First-principles data

band alignment in G0W0 (on r2SCAN's bands) run on GaAlP2 [P-4m2], (100) surface finished: ionization energy (G0W0) = 6.43 eV, electron affinity from one-shot GW = 3.95 eV, CBM energy above the H⁺/H₂ redox level at pH 7 (G₀W₀) = 0.08 eV, O₂/H₂O redox energy at pH 7 relative to the G0W0 quasiparticle VBM = 1.18 eV, lower of the G0W0 driving forces for HER and OER on the most stable facet at pH 7 = 0.08 eV
band alignment in G0W0 (on r2SCAN's bands) run on Cd5OS4 [I-4m2], (1 0 0)-oriented surface, atoms: as cut finished: ionization energy (G0W0) = 6.33 eV, electron affinity from one-shot GW = 4.40 eV
band alignment in G0W0 (on r2SCAN's bands) run on BiGaO3 [Pcca], (0 1 0)-oriented surface (remark: about 1.8 eV more on a face of like energy) finished: ionization energy (G0W0) = 5.88 eV, one-shot GW electron affinity at the most stable facet = 2.37 eV
band alignment in G0W0 (on r2SCAN's bands) run on K2SnTe3 [P-1], (111) surface (remark: about 0.8 eV less on a face of like energy) finished: ionization energy (G0W0) = 5.49 eV, one-shot GW electron affinity at the most stable facet = 4.09 eV
band alignment in G0W0 (on r2SCAN's bands) run on ordered Ga0.5Al0.5N [P3m1], (10-10)-oriented surface finished: ionization energy (G0W0) = 7.19 eV, electron affinity from one-shot GW = 2.45 eV, CBM energy above the H⁺/H₂ redox level at pH 7 (G₀W₀) = 1.57 eV, O₂/H₂O redox energy at pH 7 relative to the G0W0 quasiparticle VBM = 1.94 eV, lower of the G0W0 driving forces for HER and OER on the most stable facet at pH 7 = 1.57 eV
band alignment in G0W0 (on r2SCAN's bands) run on PrBi2O4Cl [P4/mmm], (0 0 1)-oriented surface (remark: 4f levels left out) finished: ionization energy (G0W0) = 8.00 eV, electron affinity from one-shot GW = 5.41 eV, one-shot GW hole barrier ΔEv from CdTe for the most stable surface = 1.71 eV, limiting energy barrier from CdTe calculated with one-shot GW = -0.92 eV, conduction-band discontinuity ΔEC with respect to CdTe (one-shot GW, lowest-energy surface) = -0.92 eV
band alignment in G0W0 (on r2SCAN's bands) run on Rb3SbSe3 [P213], (100) surface (remark: about 0.7 eV more on a face of like energy) finished: ionization energy (G0W0) = 5.30 eV, electron affinity from one-shot GW = 1.22 eV, O₂/H₂O redox energy at pH 7 relative to the G0W0 quasiparticle VBM = 0.04 eV, lower of the G0W0 driving forces for HER and OER on the most stable facet at pH 7 = 0.04 eV
band alignment in G0W0 (on r2SCAN's bands) run on BiTaO4 [P-1], (001) surface (remark: about 0.5 eV more on a face of like energy) finished: ionization energy (G0W0) = 7.13 eV, electron affinity from one-shot GW = 2.73 eV, one-shot GW hole barrier ΔEv from CdTe for the most stable surface = 0.83 eV
G0W0 from r2SCAN, with the vacuum from r2SCAN run on Lu2HgO4 [C2/m], (001) surface finished: ionization energy (G0W0) = 7.72 eV, electron affinity from one-shot GW = 3.78 eV
band alignment in G0W0 (on r2SCAN's bands) run on CrVO4-type InPO4 [Cmcm], (001) surface finished: ionization energy (G0W0) = 7.89 eV, electron affinity from one-shot GW = 2.17 eV
band alignment in G0W0 (on r2SCAN's bands) run on LiSrAlF6 [P-31c], (10-10) surface finished: ionization energy (G0W0) = 12.49 eV, electron affinity from one-shot GW = -0.17 eV
band alignment in G0W0 (on r2SCAN's bands) run on InAl2As3 [Cc], (0 1 0)-oriented surface finished: ionization energy (G0W0) = 6.15 eV, one-shot GW electron affinity at the most stable facet = 3.89 eV
band alignment in G0W0 (on r2SCAN's bands) run on ZrW2O8 [P-3m1], (0001)-oriented surface finished: ionization energy (G0W0) = 10.60 eV, one-shot GW electron affinity at the most stable facet = 4.83 eV
band alignment in G0W0 (on r2SCAN's bands) run on BiScO4 [P2/c], (1 0 1)-oriented surface (remark: about 1.3 eV less on a face of like energy) finished: ionization energy (G0W0) = 8.03 eV, one-shot GW electron affinity at the most stable facet = 5.28 eV
band alignment in G0W0 (on r2SCAN's bands) run on KAlF4 [P21/m], (1 0 0)-oriented surface, atoms: as cut finished: ionization energy (G0W0) = 8.32 eV, electron affinity from one-shot GW = -4.10 eV
band alignment in G0W0 (on r2SCAN's bands) run on ordered Bi2Te1.5S1.5 [Cm], (1 0 0)-oriented surface (remark: from the mean of two unlike faces) finished: ionization energy (G0W0) = 5.74 eV, one-shot GW electron affinity at the most stable facet = 5.03 eV
band alignment in G0W0 (on r2SCAN's bands) run on K2PtTe2 [Immm], (011) surface finished: ionization energy (G0W0) = 4.42 eV, one-shot GW electron affinity at the most stable facet = 2.52 eV
band alignment in G0W0 (on r2SCAN's bands) run on α-Bi2O3, (0 1 0)-oriented surface finished: ionization energy (G0W0) = 5.95 eV, electron affinity from one-shot GW = 2.44 eV
band alignment in G0W0 (on r2SCAN's bands) run on Tl3AsSe4 [Pnma], (010) surface finished: ionization energy (G0W0) = 5.52 eV, one-shot GW electron affinity at the most stable facet = 3.88 eV
band alignment in G0W0 (on r2SCAN's bands) run on 4H-SnSe2 [P63mc], (0001)-oriented surface finished: ionization energy (G0W0) = 6.65 eV, one-shot GW electron affinity at the most stable facet = 5.75 eV [experiment: SnSe2 (P-3m1): electron affinity 5.18 eV (n-type)]
band alignment in G0W0 (on r2SCAN's bands) run on PbHg2I6 [C2/m], (0 0 1)-oriented surface finished: ionization energy (G0W0) = 7.37 eV, one-shot GW electron affinity at the most stable facet = 4.67 eV
band alignment in G0W0 (on r2SCAN's bands) run on ZnSe, (1 1 0)-oriented surface finished: ionization energy (G0W0) = 6.87 eV, one-shot GW electron affinity at the most stable facet = 4.05 eV [experiment: ionisation energy 6.82 eV ((110) face, photothreshold), electron affinity 4.12 eV ((110) face, photoemission ionisation energy minus band gap)]
band alignment in G0W0 (on r2SCAN's bands) run on RbGe3As3 [Pnma], (0 0 1)-oriented surface finished: ionization energy (G0W0) = 3.22 eV, one-shot GW electron affinity at the most stable facet = 1.86 eV
band alignment in G0W0 (on r2SCAN's bands) run on K2CdSnO4 [Pmn21], (0 1 0)-oriented surface finished: ionization energy (G0W0) = 5.56 eV, electron affinity from one-shot GW = 1.71 eV